With r²SCAN, we obtain for Pb5S4Se in R-3m a min. optical phonon freq. at Γ (imag. as negative) of 27.36 cm^-1.

With r²SCAN, we obtain for La2SeO5 in Aem2 (at 2 GPa) (remark: without LO-TO splitting) a highest-frequency Γ mode without LO–TO splitting of 825 cm^-1.

Calculations on Cs2SnCl4Br2 in C2/m with vdW-DF2 yield a calculated minimum direct band gap of 1.427 eV.

With vdW-DF2, we obtain for Ru4C2SSe in P-6m2 a ΔEf of 0.33 eV atom⁻¹.

With PBEsol, we obtain for TiMnMo in Imma a ΔEf of -0.11 eV atom⁻¹.

Calculations on KGaGeSe2S2 in C2 with PBEsol+D3(BJ) yield a conduction-band effective mass of 0.68 mₑ.

Calculations on MgZnPb2As4 in I-4 with vdW-DF3-opt1 (remark: without LO-TO splitting) yield a highest-frequency Γ mode without LO–TO splitting of 299 cm^-1.

With r²SCAN, we obtain for CaCoOS in Cmc21 (+3% shear strain between [010] and [100]) an average distance from each atom to its closest neighbor of 2.071 Å, a minimum distance from Ca to its nearest neighbors of 2.267 Å and a distance from Ca to its farthest first-shell neighbor of 2.280 Å.

Calculations on Sc4Au3 in R-3m with SevenNet-l3i5 (machine-learned potential) yield a B0 of 83 GPa.

With PET-OMAD-S (machine-learned potential), we obtain for Lu4O in Pm-3m a B0 of 73 GPa.

Calculations on 4H-SnS2 in P63mc (+1% biaxial strain in the (0001) plane) with DD-r²SCANH yield a calculated band gap Eg of 2.24 eV. When unstrained SnS2 (4-layer polytype, P63mc) is measured, the band gap is 2.22 eV (optical absorption).

Calculations on ScInS3 in Cmc21 with r²SCAN+D3(BJ) (remark: without LO-TO splitting) yield a highest-frequency Γ mode without LO–TO splitting of 374 cm^-1.

With HSE06, we obtain for SnGeSi6 in Cm a ΔEf of 0.08 eV atom⁻¹.

Calculations on Pd3In in R-3m with PBEsol+DMFT yield a largest long-lived d-shell local moment in the paramagnetic state of 0.028 μB, a largest unscreened (instantaneous) d-shell local moment of 0.672 μB and a mass enhancement factor of 1.053.

Calculations on GaBNP in P3m1 (-1.2% biaxial strain in the (0001) plane) with optB88-vdW yield a conduction-band effective mass of 0.24 mₑ.

Calculations on Al8P3As4Sb in Pm with PET-OMAD-S (machine-learned potential) yield a mean atomic volume of 22.6 Å³ per atom.

Calculations on Ge2S3Te in P3m1 with LDA yield a mean atomic volume of 20.3 Å³ per atom.

With MACE-MPA-0 (machine-learned potential), we obtain for TiAgB in Cmcm (-1.2% biaxial strain in the (100) plane) a strain energy of 2.693 meV per atom and an average in-plane stress (σxx + σyy)/2 (tensile > 0) of -2.767 GPa.

With PBEsol, we obtain for MgAgCuIn in F-43m a ΔEf of -0.11 eV atom⁻¹.

Calculations on Fe3GaSb2 in P6/mmm with LDA (remark: doubtful: it includes the strain energy of another functional's geometry) yield a ΔEf of 0.05 eV atom⁻¹.

Calculations on silicon monoarsenide in I4mm (on the lattice of GeAs) with HISS yield a calculated band gap Eg of 0.00 eV. In experiments on unstrained SiAs (C2/m), the band gap is 1.45 eV (powder, diffuse reflectance).

Calculations on MgCN2 in R-3m (-0.5% biaxial strain in the (11-20) plane) with HSE12s yield a calculated band gap Eg of 5.25 eV.

With PBEsol, we obtain for Mg2Zn3S4Se in I-4m2 an average ε∞ of 5.398, an average κL at room temperature of 11.62 W m-1 K-1, a lattice thermal conductivity perpendicular to the c axis at room temperature of 14.08 W m-1 K-1, an isotopically pure lattice thermal conductivity κ_pure at room temperature, averaged over x, y and z of 12.21 W m-1 K-1, a directionally averaged long-wavelength refractive index of 2.323 and a birefringence (ne − no) of -0.036.

With HSE06, we obtain for MgZn2O3 in P3m1 a calculated band gap Eg of 2.98 eV. In the lab, MgZn2O3 (alloy, P63mc) shows a band gap of 3.99 eV (film, optical transmission).